Experimentally, MoNi3 (Pmmn) has a volume of 11.90 Å³/atom (diffraction). D0a MoNi<sub>3</sub> was studied in HSEsol, where its atomic volume equals 11 Å³ per atom.
Within HSE06+D3(BJ), VBr<sub>3</sub> (vanadium tribromide) (C2/m, monoclinic) (↑↓↑↓ spin stacking of (100) planes) is found to have an atomic volume of 26 Å³ per atom.
As measured, unstrained Na2FeC5N6H4O3 (Pnnm) has an optical gap of 2.5 eV (single crystal, along c, 100 K, polarized absorption). Within DSH, Na<sub>2</sub>FeC<sub>5</sub>N<sub>6</sub>H<sub>4</sub>O<sub>3</sub> (Pnnm, orthorhombic) ((001) in-plane biaxial strain of -3%, no out-of-plane cell relaxation) is found to have a calculated minimum direct band gap of 6.010 eV.
Sc<sub>2</sub>GaAlN<sub>4</sub> (I-4, tetragonal) was studied in MACE-MPA-0 (machine-learned potential), where its C<sub>44</sub> equals 76.95 GPa, its ν (Hill average) equals 0.342, its longitudinal wave velocity of the polycrystalline aggregate equals 7.186 km s⁻¹, its transverse sound velocity v<sub>t</sub> of the polycrystalline aggregate equals 3.518 km s⁻¹ and its Debye characteristic temperature from elastic data equals 502.8 K.
SnHgSe<sub>2</sub> (P4/mmm, tetragonal) was studied in PBEsol, where its DOS within ~0.2 eV of E<sub>F</sub> equals 0.248 states/eV per atom and its Fermi-surface average of v<sub>F</sub> equals 8.350 10⁵ m/s.
Within r2SCAN, Ga<sub>2</sub>B<sub>2</sub>As<sub>3</sub>Sb (P3m1, trigonal) is found to have a DOS within ~0.2 eV of E<sub>F</sub> of 0.147 states/eV per atom.
K<sub>3</sub>InH<sub>2</sub>F<sub>4</sub> (C2/m, monoclinic) was studied in r2SCAN, where its formation enthalpy equals -2.1 eV/atom.
Within r²SCAN+D3(BJ), NbOBr<sub>2</sub>I (C2, monoclinic) is found to have a calculated minimum direct band gap of 1.441 eV.